Calculated properties

rigid-ion Morse (force field) predicts that wurtzite ZnO in P63mc (-0.75% biaxial strain in the (0001) plane) has an average volume per atom of 12 Å³ per atom. In experiments on unstrained ZnO (P63mc), the volume is 11.90 Å³/atom (293 K, diffraction).
DFT-PBEsol gives hcp Y (at 4 GPa) (remark: without LO-TO splitting) a top zone-centre optical mode of 162 cm-1.
DFT-PBEsol gives Al4PAs3 in I-42m a static k value of 11.
DFT (LDA) gives wurtzite MgSe in P63mc (remark: doubtful: it includes the strain energy of another functional's geometry) an energy relative to the rock-salt phase of 52.25 meV per atom.
PET-OMAD-S (machine-learned potential) predicts that KBiS2 in R-3m has a κ<sub>l</sub>,avg (300 K) of 2.033 W/(m·K), an in-plane (⊥ c) lattice thermal conductivity at room temperature of 2.395 W/(m·K), a c-axis lattice thermal conductivity at room temperature of 1.308 W/(m·K) and an isotropic average of the lattice thermal conductivity tensor at room temperature in the absence of isotopic disorder of 2.036 W/(m·K).
DFT-PBEsol predicts that Cd<sub>3</sub>MgS<sub>4</sub> in P-4m2, tetragonal has a calculated direct gap E<sub>g</sub>,dir of 1.454 eV.
DFT-PBEsol predicts that Al<sub>2</sub>GaP<sub>3</sub> in P3m1, trigonal (remark: without LO-TO splitting) has a top zone-centre optical mode of 441 cm-1.
PET-OMAD-S (machine-learned potential) gives C<sub>4</sub>Ta<sub>3</sub>Ti in Pm-3m, cubic a formation energy from the elements of -0.8 eV/atom.
DFT-PBE predicts that zinc-blende BeS in F-43m (+3% uniaxial strain along [111]) has an average volume per atom of 15 Å³ per atom.
GW (G0W0@LDA) predicts that T2-Al<sub>2</sub>C<sub>2</sub>Mg (at 2 GPa) has a calculated direct gap E<sub>g</sub>,dir of 3.863 eV.
DFT-PBEsol gives alpha-F<sub>2</sub>HK in I4/mcm, tetragonal (at 8 GPa) a G<sub>H</sub> of 19.98 GPa, a VRH Young's modulus of 54.61 GPa, an elastic tensor component C<sub>11</sub> of 98.21 GPa, an elastic tensor component C<sub>12</sub> of 63.77 GPa and an elastic tensor component C<sub>13</sub> of 53.16 GPa.
DFT-PBEsol predicts that Al<sub>2</sub>MgO<sub>4</sub> spinel has a calculated direct gap E<sub>g</sub>,dir of 5.230 eV.
DFT-PBEsol gives GaN (at 3 GPa) an elastic tensor component C<sub>33</sub> of 400.0 GPa, an elastic tensor component C<sub>44</sub> of 91.11 GPa, a ν (Hill average) of 0.276, a polycrystalline longitudinal sound velocity of 7.468 km/s, an aggregate shear-wave velocity V<sub>S</sub> of 4.157 km/s and a Debye temperature from elastic constants of 616.0 K. When GaN (P63mc) at ambient pressure is measured, the C44 is 105 GPa (single crystal, 300 K), the Poisson's ratio is 0.183 (298 K), the longitudinal speed of sound is 7.799 km/s (single crystal, average of measured single-crystal elastic constants) and the transverse speed of sound is 4.44 km/s (from the single-crystal elastic constants). When GaN (wurtzite, P63mc) at ambient pressure is measured, the C33 is 398 GPa and the Debye temperature is 600 K.
DFT (LDA) predicts that K2PdBr4 in P4/mmm (+2% uniaxial strain along [001]) (remark: doubtful) has a m<sub>h</sub>* (harmonic average over directions) of 2.669 m0.
revPBE gives AlBNAs in R3m a conduction-band effective mass of 0.36 m0.
LAK predicts that CuGaS<sub>2</sub> in P3m1, trigonal has a conduction-band effective mass of 0.27 m0. Experimentally, CuGaS2 (I-42d) has an electron mass of 0.13 m_e (phase-shift-difference).
revPBE gives Hf<sub>2</sub>Pd in I4/mmm, tetragonal (remark: without LO-TO splitting) a top zone-centre optical mode of 165 cm-1.
DFT-PBEsol predicts that CuAu-ordered GaInP<sub>2</sub> in P-4m2, tetragonal has a crystallographic density D<sub>x</sub> of 4.522 g/cm³, an average distance from each atom to its closest neighbor of 2.417 Å, a mean bond length at the In site for 4-fold coordination of 2.521 Å and a mean bond length at the Ga site for 4-fold coordination of 2.381 Å.
DFT-r2SCAN gives NaTaAs2 in R-3m a calculated band gap of 0.0 eV.
DFT-PBE predicts that rhombohedral GaLaO<sub>3</sub> has a calculated direct gap E<sub>g</sub>,dir of 3.710 eV. When GaLaO3 (orthorhombic perovskite, Pnma) is measured, the band gap is 4.4 eV.
DFT-PBEsol gives Sr5Pb3 in I4/mmm (remark: doubtful) a density of states within about 0.4 eV of the Fermi energy of 0.625 states/eV per atom.
DFT-r2SCAN predicts that AlB2-type B<sub>2</sub>Zr (under biaxial strain of -2.4% in the (11-20) plane) has a density of states within about 0.2 eV of the Fermi energy of 0.096 states/eV per atom, a Drude plasma energy ħω_p averaged over directions of 4.621 eV, a ⟨ρλ⟩ (orientational average) of 22.61 10⁻¹⁶ Ω m², a strain energy per atom of 23.55 meV per atom and a mean in-plane normal stress in the tension-positive convention of -16.08 GPa.
GW (G0W0@PBE) predicts that ClNa has a calculated direct gap E<sub>g</sub>,dir of 8.087 eV. Experiment gives it a band gap of 8.97 eV.
WC gives AuCu3-type In<sub>3</sub>Y in Pm-3m, cubic (under biaxial strain of -3% in the (001) plane) (remark: doubtful) an average v<sub>F</sub> of 6.796 10⁵ m/s.
DFT-PBEsol gives Si<sub>3</sub>Sn in P3m1, trigonal (under biaxial strain of -1.6% in the (0001) plane) an elastic tensor component C<sub>44</sub> of 34.59 GPa, a strain energy per atom of 6.515 meV per atom, a mean in-plane normal stress in the tension-positive convention of -2.778 GPa, a ν (Hill average) of 0.290, a polycrystalline longitudinal sound velocity of 6.020 km/s and an aggregate shear-wave velocity V<sub>S</sub> of 3.275 km/s.
DFT-PBEsol gives AgIn<sub>3</sub> in P-6m2, hexagonal an average volume per atom of 23 Å³ per atom.
revTPSS gives GaP (under biaxial strain of +1.6% in the (001) plane) a conduction-band effective mass of 0.32 m0. Measurements on GaP (F-43m) find an electron mass of 0.25 m_e (n-type, cyclotron mass, B along [100], pulsed-field cyclotron resonance).
DFT-r2SCAN predicts that α-AuTi has an average volume per atom of 17 Å³ per atom. Experimentally, AuTi (Pm-3m) has a volume of 17.23 Å³/atom (diffraction).
PET-OMAD-S (machine-learned potential) gives O<sub>2</sub>Si in Cc, monoclinic (at 9 GPa) an average volume per atom of 12 Å³ per atom. When O2Si (Cc) at ambient pressure is measured, the volume is 14.65 Å³/atom (diffraction).
PET-OMat-S (machine-learned potential) gives Ga<sub>2</sub>Re in P6<sub>3</sub>/mmc, hexagonal an average volume per atom of 17 Å³ per atom.
DFT-HSE06 predicts that ScNiBi in F-43m (on the lattice of YNiBi) has a calculated direct gap E<sub>g</sub>,dir of 0.942 eV and a maximum atom-resolved spin moment of 0.000 μB.
DFT-PBEsol predicts that AlN<sub>2</sub>Sc in R3m, rhombohedral (+1% [1-100] uniaxial strain) has an avg. transverse strain ε<sub>T</sub> of -0.282 %.